DFT results

1. PbCd₄Se₂Te₃ in No. 119: TPSS theoretical direct band gap 1.003 eV
2. CsCuIrCl₆ in No. 149: HLE17 largest local magnetic moment (spin contribution) 0.373 μ_B
3. Mn₃WO₆ in No. 148, -1% strain applied along the [112̄0] axis: r2SCAN meta-GGA (remark: not the ground state) unit cell dimension c 10.49 angstrom, mass density 6.243 g/cm^3, average nearest-neighbor distance ⟨dNN⟩ 1.971 angstrom, minimum distance from O to its nearest neighbors 1.930 angstrom, maximum first-shell O–neighbour separation r_max 2.368 angstrom, strain averaged over the two transverse directions 0.409 % [experimental value: unstrained Mn3WO6 (R-3): a = 8.893, c = 10.478 Å (diffraction)]
4. TaIr₃Al₂ in No. 123: TPSS DOS near EF (about ±0.2 eV) 0.266 states/eV per atom